DFT results

We ran Eliashberg theory (on r²SCAN's linear response, with PBEsol's spin-orbit correction) on LuHfN2 in I4_1/amd (spin-orbit: if heavy) and found that its Tc (isotropic Migdal–Eliashberg) is 3.2 K, its anisotropic Eliashberg Tc (r2SCAN, with any spin-orbit correction) is 3.4 K, its electron-phonon coupling constant λ is 0.55, its logarithmic average phonon frequency ω_log in r2SCAN, including any spin-orbit correction is 29.2 meV, its r2SCAN electronic specific heat coefficient γ, including any spin-orbit correction is 3.18 mJ/(mol K²) and its clean-limit London penetration depth (r2SCAN, with any spin-orbit correction) is 37 nm.
We ran Eliashberg theory (on r²SCAN's linear response, with PBEsol's spin-orbit correction) on AuCu3-type YSn3 in Pm-3m (spin-orbit: if heavy) and found that its Tc (isotropic Migdal–Eliashberg) is 8.5 K, its anisotropic Eliashberg Tc (r2SCAN, with any spin-orbit correction) is 8.5 K, its electron-phonon coupling constant λ is 1.42, its logarithmic average phonon frequency ω_log in r2SCAN, including any spin-orbit correction is 7.2 meV, its r2SCAN electronic specific heat coefficient γ, including any spin-orbit correction is 13.68 mJ/(mol K²) and its clean-limit London penetration depth (r2SCAN, with any spin-orbit correction) is 43 nm.
When Ti5ON4 in R-3m is calculated with isotropic Eliashberg theory in PBEsol, the Tc (isotropic Migdal–Eliashberg) is 20.3 K.
When VReB2 in Amm2 (spin-orbit: if heavy) is calculated with Eliashberg theory (on r²SCAN's linear response, with PBEsol's spin-orbit correction), the Tc (isotropic Migdal–Eliashberg) is 4.0 K, the anisotropic Eliashberg Tc (r2SCAN, with any spin-orbit correction) is 4.7 K, the electron-phonon coupling constant λ is 0.59, the logarithmic average phonon frequency ω_log in r2SCAN, including any spin-orbit correction is 26.4 meV, the r2SCAN electronic specific heat coefficient γ, including any spin-orbit correction is 7.36 mJ/(mol K²) and the clean-limit London penetration depth (r2SCAN, with any spin-orbit correction) is 42 nm.
We ran isotropic Eliashberg theory in PBEsol on TlIn8Pb2 in I4/mmm and found that its Tc (isotropic Migdal–Eliashberg) is 3.8 K.
When CaAl4Ti5N10 in P3m1 (spin-orbit: if heavy) is calculated with isotropic Eliashberg theory in r²SCAN, the Tc (isotropic Migdal–Eliashberg) is 18.2 K.
We ran Eliashberg theory (on r²SCAN's linear response, with PBEsol's spin-orbit correction) on V11ReSi4 in I-42m (spin-orbit: if heavy) and found that its Tc (isotropic Migdal–Eliashberg) is 20.4 K, its anisotropic Eliashberg Tc (r2SCAN, with any spin-orbit correction) is 22.3 K, its electron-phonon coupling constant λ is 1.06, its logarithmic average phonon frequency ω_log in r2SCAN, including any spin-orbit correction is 26.3 meV, its r2SCAN electronic specific heat coefficient γ, including any spin-orbit correction is 101.77 mJ/(mol K²) and its clean-limit London penetration depth (r2SCAN, with any spin-orbit correction) is 107 nm.
We ran isotropic Eliashberg theory in r²SCAN on PdGa2 in Fm-3m (spin-orbit: if heavy) and found that its Tc (isotropic Migdal–Eliashberg) is 3.4 K.
We ran isotropic Eliashberg theory in r²SCAN on Zr5Ge3 in P63/mcm and found that its Tc (isotropic Migdal–Eliashberg) is 0.0 K.
We ran isotropic Eliashberg theory in r²SCAN on Sc2Hf5N7 in I4/mmm and found that its Tc (isotropic Migdal–Eliashberg) is 7.2 K.
Measurements on ScS (Fm-3m) find a superconducting temperature of 4.8 K (by specific heat, on a polycrystal). When NaCl-type scandium monosulfide (spin-orbit: if heavy) is calculated with isotropic Eliashberg theory in r²SCAN, the Tc (isotropic Migdal–Eliashberg) is 8.2 K.
We ran isotropic Eliashberg theory in r²SCAN on Zr3NbNi2 in Fd-3m (spin-orbit: if heavy) and found that its Tc (isotropic Migdal–Eliashberg) is 11.1 K.
When TiNb4O5 in P4/mmm is calculated with isotropic Eliashberg theory in PBEsol, the Tc (isotropic Migdal–Eliashberg) is 0.5 K.
When NdZn2Ga2 in I4/mmm is calculated with isotropic Eliashberg theory in r²SCAN, the Tc (isotropic Migdal–Eliashberg) is 0.0 K.
We ran isotropic Eliashberg theory in r²SCAN on Y6ScS8 in Fm-3m and found that its Tc (isotropic Migdal–Eliashberg) is 0.2 K.
When Pd12P2H5 in P4mm is calculated with isotropic Eliashberg theory in PBEsol, the Tc (isotropic Migdal–Eliashberg) is 1.2 K.
When Ti8CN6 in Fm-3m is calculated with isotropic Eliashberg theory in r²SCAN, the Tc (isotropic Migdal–Eliashberg) is 2.9 K.
When NaC6 in Pmmm (spin-orbit: if heavy) is calculated with isotropic Eliashberg theory in r²SCAN, the Tc (isotropic Migdal–Eliashberg) is 35.6 K.
In experiments on ZrB12 (Fm-3m), the superconducting temperature is 5.82 K. We ran isotropic Eliashberg theory in PBEsol on ZrB12 (zirconium dodecaboride) in Fm-3m and found that its Tc (isotropic Migdal–Eliashberg) is 2.7 K.
We ran isotropic Eliashberg theory in r²SCAN on Y2Ta3Ge4 in P2_1/c and found that its Tc (isotropic Migdal–Eliashberg) is 0.0 K.
When AlB2-type calcium diboride is calculated with isotropic Eliashberg theory in r²SCAN, the Tc (isotropic Migdal–Eliashberg) is 31.6 K.
We ran isotropic Eliashberg theory in r²SCAN on Sc3AlB in Pm-3m (spin-orbit: if heavy) and found that its Tc (isotropic Migdal–Eliashberg) is 7.8 K.
We ran isotropic Eliashberg theory in r²SCAN on TmTa5B12 in R-3m and found that its Tc (isotropic Migdal–Eliashberg) is 4.5 K.
When Nb2Mo2C3 in C2/m (spin-orbit: if heavy) is calculated with isotropic Eliashberg theory in r²SCAN, the Tc (isotropic Migdal–Eliashberg) is 6.8 K.
When Zr3GeO in Cmcm is calculated with isotropic Eliashberg theory in r²SCAN, the Tc (isotropic Migdal–Eliashberg) is 0.1 K.
When Sn7As6Te in R-3 (spin-orbit: if heavy) is calculated with Eliashberg theory (on r²SCAN's linear response, with PBEsol's spin-orbit correction), the Tc (isotropic Migdal–Eliashberg) is 4.3 K, the anisotropic Eliashberg Tc (r2SCAN, with any spin-orbit correction) is 4.3 K, the electron-phonon coupling constant λ is 0.77, the logarithmic average phonon frequency ω_log in r2SCAN, including any spin-orbit correction is 11.4 meV, the r2SCAN electronic specific heat coefficient γ, including any spin-orbit correction is 21.54 mJ/(mol K²) and the clean-limit London penetration depth (r2SCAN, with any spin-orbit correction) is 34 nm.
When Zr6N5 in C2/m is calculated with isotropic Eliashberg theory in r²SCAN, the Tc (isotropic Migdal–Eliashberg) is 5.2 K.
We ran isotropic Eliashberg theory in r²SCAN on Li2CuSi in F-43m (spin-orbit: if heavy) and found that its Tc (isotropic Migdal–Eliashberg) is 0.0 K.
When ScZrN2 in R-3m is calculated with isotropic Eliashberg theory in r²SCAN, the Tc (isotropic Migdal–Eliashberg) is 3.2 K.
When Ir5Si3 in R-3m is calculated with isotropic Eliashberg theory in r²SCAN, the Tc (isotropic Migdal–Eliashberg) is 0.0 K.
When TmMgGa in P-62m is calculated with isotropic Eliashberg theory in r²SCAN, the Tc (isotropic Migdal–Eliashberg) is 0.0 K.
We ran isotropic Eliashberg theory in r²SCAN on Zr6ON2 in Pnnm and found that its Tc (isotropic Migdal–Eliashberg) is 4.5 K.